Computed values

copper hafnium phosphide (Cu2HfP2) [P-3m1, #164] by RPBE (remark: doubtful: it includes the strain energy of another functional's geometry) → energy of formation -0.6 eV per atom
CdBiO2Cl [P21/m, #11], 2D sheet, 1-layer by PBE+D3(BJ) → energy of formation -1.1 eV per atom
dimagnesium silicide [Fm-3m, #225], (111) slab, 7.3 Å thick film by DFT (PBEsol) → mean distance to the nearest neighbour 2.698 Å, distance between the film's outermost nuclei 5.098 Å, shortest distance between two atoms 2.665 Å
manganese zinc oxide (MnZn5O6) [P3m1, #156] by DFT (PBEsol) → density of states within about 0.4 eV of the Fermi level 0.059 states/eV per atom, spin polarisation near the Fermi level 66.01 %, largest spin moment on one atom 4.287 μB
Al3PAsSb [Cm, #8] by DFT (PBEsol) → lattice constant a 13.52 Å, lattice constant b 4.080 Å, lattice constant c 5.761 Å
SbInSe2Te [Cm, #8] by r²SCAN+rVV10 (remark: doubtful) → density of states within about 0.4 eV of the Fermi level 0.191 states/eV per atom
MgZnSn4O10 [Amm2] by DFT (PBEsol) → energy of formation -1.8 eV per atom
IrCoCu2Al4 [P4mm], Ge substituting for Al (next to 4 Cu and 4 Ir), 25% Ge by DFT (PBEsol) → density of states within about 0.4 eV of the Fermi level 0.411 states/eV per atom, net spin moment of the cell 0.001 μB, largest spin moment on one atom 0.002 μB
Ca-Ag compound CaAg [Cmcm, #63], (001) slab, 4.7 Å thick film by DFT (PBE) (remark: doubtful) → density of states within about 0.2 eV of the Fermi level 0.384 states/eV per atom
cesium rubidium chloride (Cs5RbCl6) [P-3m1, #164], H_i (q = 0), 36-atom supercell by PBE+D3 → net spin moment of the cell 1 μB, largest spin moment on one atom 0.830 μB
ruthenium iridium oxide (Ru3IrO8) [C2/m, #12], V_O (q = 0) (site 3 of 3), 24-atom host supercell, chemical potentials taken from the elemental phases by PBE+rVV10L (remark: doubtful: it includes the strain energy of another functional's geometry) → defect formation energy 3.6 eV
In3PSb2 [Imm2, #44], (010) slab, 13.4 Å thick film by revTPSS (remark: doubtful: it includes the strain energy of another functional's geometry) → surface energy 0.4 J/m²
CaSi2 [P4332], neutral Ca vacancy, 24-atom cell by PBE+D3 (remark: doubtful) → net spin moment of the cell 0.395 μB, largest spin moment on one atom 0.010 μB
aluminum bismuth telluride (Al2Bi2Te3) [R-3m, #166] by DFT (PBEsol) → density of states within about 0.4 eV of the Fermi level 0.279 states/eV per atom
Be-V-Mn compound BeVMn [Ama2, #40], (010) slab, 11.6 Å thick film by DFT (PBEsol) (remark: doubtful) → work function 4.3 eV
Sn3Ge5 [R3], Al substituting for Ge (next to 4 Ge), 1 in 20 by SevenNet-0 (machine-learned potential) → substitution energy 0.0 eV
hafnium cobalt nickel silicide (HfCoNiSi2) [I-4m2, #119], Si_Co (q = 0), 25-atom host supercell, chemical potentials taken from the elemental phases by SevenNet-l3i5 (machine-learned potential) → defect formation energy 1.6 eV
lutetium osmium silicide (LuOs2Si2) [I4/mmm, #139], (100) slab, 6.2 Å thick film by DFT (PBE) (remark: doubtful: it includes the strain energy of another functional's geometry) → surface energy 2.4 J/m²
hafnium(IV) sulfide [I-42d, #122], Al_Hf, doped with 10% aluminum by DFT (PBE) → calculated widest gap near the Fermi level 2.351 eV, calculated gap between filled and empty levels 0.000 eV [experiment: undoped HfS2 (1T layered, P-3m1): band gap = 2.0 eV]
ordered Hf0.5Zr0.5O2 [Pmmn, #59] by DFT (PBE) → lattice constant a 3.612 Å, lattice constant b 3.613 Å, lattice constant c 10.55 Å
germanium monophosphide [C2/m, #12], 2D sheet, 1-layer by revPBE+D3(BJ) (remark: doubtful: the result may owe much to the strain of another method's geometry) → electron affinity 4.1 eV
indium aluminum oxide (InAlO3) [R32, #155], N_O (4-fold site), doped with 16.7% nitrogen by PBE+D3 → net spin moment of the cell 1 μB, largest spin moment on one atom 0.823 μB
ordered W0.5Mo0.5Te2 [Pmn21, #31] by r²SCAN+D3(BJ) → lattice constant a 3.494 Å, lattice constant b 6.292 Å, lattice constant c 14.17 Å, density 8.425 g/cm³, mean distance to the nearest neighbour 2.738 Å, mean spacing of the layers 7.083 Å
NbMo2 [P-3m1], Ta substituting for Nb, 25% Ta by revTPSS → density of states within about 0.4 eV of the Fermi level 0.569 states/eV per atom